{"compound": "HfMoGe", "space_group": "Pnma", "system": "uniaxially strained by +0.5% along [010]", "method": "r2SCAN+D3(BJ)", "density of states within about 0.4 eV of the Fermi level [states/eV per atom]": 0.410, "energy relative to the unstrained cell [meV/atom]": 0.177, "uniaxial stress, positive in tension [GPa]": 0.745}
{"compound": "AlB2", "space_group": "P6/mmm", "system": "uniaxially strained by -1% along [0001]", "method": "DFT-PBEsol", "remark": "without LO-TO splitting", "top optical phonon [cm⁻¹]": 989, "experiment": "unstrained AlB2 (hexagonal AlB2-type, P6/mmm): highest zone-centre phonon 980 cm⁻¹ (Raman scattering)"}
{"compound": "Sn3O2I2", "space_group": "C2/m", "method": "rVV10", "remark": "without LO-TO splitting", "top optical phonon [cm⁻¹]": 389}
{"compound": "GeSn2S3Se3", "space_group": "R3", "method": "r2SCAN+D3(BJ)", "mean electron mass [electron masses]": 0.37}
{"compound": "ordered VNi2Al0.5Ga2.5", "space_group": "I4/mmm", "method": "DFT-PBEsol", "longitudinal speed of sound in a polycrystal [km/s]": 5.785, "transverse speed of sound in a polycrystal [km/s]": 2.974, "elastic Debye temperature [K]": 428.6}
{"compound": "ordered Ba0.5Sr0.5CuSF", "space_group": "P4mm", "system": "shear strain of +2.4% between the [110] and [001] directions", "method": "DFT-PBEsol", "remark": "without LO-TO splitting", "top optical phonon [cm⁻¹]": 306}
{"compound": "BaLuTe2", "space_group": "R-3m", "method": "HISS+SOC", "density of states within about 0.2 eV of the Fermi level [states/eV per atom]": 0.399, "mean Fermi velocity [10⁵ m/s]": 6.361}
{"compound": "CaInAlS4", "space_group": "Cmcm", "method": "DFT (LDA)", "mean electron mass [electron masses]": 0.26}
{"compound": "Sr2CuO3", "space_group": "Immm", "system": "uniaxially strained by +2% along [001]", "method": "WC", "density of states within about 0.2 eV of the Fermi level [states/eV per atom]": 0.124}
{"compound": "PtRuAl2", "space_group": "Fm-3m", "method": "DFT-PBEsol", "energy of formation [eV per atom]": -0.90}
{"compound": "HfTa2Mo", "space_group": "P4/mmm", "system": "constrained to the TiTa2Mo lattice", "method": "DFT-PBEsol", "density of states within about 0.2 eV of the Fermi level [states/eV per atom]": 1.196, "mean Fermi velocity [10⁵ m/s]": 4.575, "Drude plasma energy (mean over directions) [eV]": 7.109, "Drude plasma energy (in the basal plane) [eV]": 7.482, "Drude plasma energy (along c) [eV]": 6.295, "resistivity times mean free path, ρλ (mean over directions) [10⁻¹⁶ Ω m²]": 5.487}
{"compound": "Ta2VMoGa2", "space_group": "P-4m2", "method": "DFT-r2SCAN", "lowest optical phonon at the zone centre (negative if imaginary) [cm⁻¹]": 62.68}